{"formula": "monoclinic TiMoN", "sg": "P2_1/c, monoclinic", "xc": "GGA-PBE", "volume [Å3/atom]": 12.2}
{"formula": "TiAlN2", "sg": "P-4m2", "xc": "PET-MAD-S 1.6 (machine-learned potential)", "remark": "without LO-TO splitting", "highest-frequency Γ mode without LO–TO splitting [cm^-1]": 717}
{"formula": "tetragonal Zr2N2O", "sg": "I4/mmm, tetragonal", "xc": "GGA-PBEsol", "remark": "doubtful", "direction-averaged hole mass m_h (harmonic mean) [m_0]": 0.648}
{"formula": "monoclinic KFeCl4", "sg": "P2_1/c, monoclinic", "case": "collinear AFM, moments changing sign from one (010) plane to the next", "xc": "r²SCAN", "volume [Å3/atom]": 29.1, "experiment": "KFeCl4 (P21): volume = 29.37 Å³/atom (293 K, diffraction)"}
{"formula": "monoclinic Hf2SnPtS8", "sg": "P2/m, monoclinic", "case": "uniaxial strain ∥ [100]: -0.8%", "xc": "HSE06@PBE", "calculated E_g^dir [eV]": 1.585}
{"formula": "tetragonal PtInSn", "sg": "I-4m2, tetragonal", "xc": "PET-OMat-S (machine-learned potential)", "volume [Å3/atom]": 22.8}
{"formula": "alpha-Fe2O3", "case": "biaxially strained by +4.5% in the (0001) plane", "xc": "rigid-ion Morse (force field)", "E(ε) − E(0) [meV/atom]": 45.35, "average in-plane normal stress (+ tensile, − compressive) [GPa]": 16.41}
{"formula": "rhombohedral Pb4C3Ge", "sg": "R3m, rhombohedral", "xc": "SevenNet-0 (machine-learned potential)", "remark": "doubtful: it includes the strain energy of another functional's geometry", "formation energy [eV atom⁻¹]": 1.33}
{"formula": "rhombohedral NiMn", "sg": "R-3m, rhombohedral", "xc": "PW91", "remark": "doubtful", "DOS near E_F (about ±0.2 eV) [states/eV per atom]": 1.638, "average Fermi velocity [10⁵ m/s]": 2.804}
{"formula": "trigonal RhCo2Ag", "sg": "P3m1, trigonal", "xc": "revPBE", "DOS near E_F (about ±0.2 eV) [states/eV per atom]": 0.784, "average Fermi velocity [10⁵ m/s]": 3.762, "spin polarization ratio near the Fermi energy [%]": -35.44, "maximum local spin moment [Bohr magnetons]": 1.873}
{"formula": "W6Ag", "sg": "Fmmm", "case": "+0.8% biaxial strain in the (100) plane", "xc": "GGA-PBEsol", "DOS near E_F (about ±0.2 eV) [states/eV per atom]": 0.527, "average in-plane normal stress (+ tensile, − compressive) [GPa]": 3.307}
{"formula": "Mo2SSe3", "case": "sheet, -1.5% uniaxial strain along a shortest lattice vector", "xc": "vdW-DF-cx", "calculated energy band gap [eV]": 1.61}
{"formula": "otavite (CdCO3)", "case": "biaxially strained by +1.5% in the (0001) plane", "xc": "rVV10", "volume [Å3/atom]": 11.9, "experiment": "unstrained CdCO3 (R-3c): volume = 11.39 Å³/atom (diffraction)"}
{"formula": "trigonal InVTe3", "sg": "P3m1, trigonal", "case": "under biaxial strain of +2% in the (0001) plane, other dimensions fixed", "xc": "DFT-LDA", "total magnetic moment per atom [μ_B/atom]": 0.40}
{"formula": "rhombohedral GaSbP6", "sg": "R3m, rhombohedral", "case": "biaxially strained by -1% in the (0001) plane", "xc": "DFT-LDA", "calculated energy band gap [eV]": 0.00}
{"formula": "trigonal Sc2Al3BN6", "sg": "P3m1, trigonal", "xc": "RPBE", "average electron effective mass [m_0]": 0.69}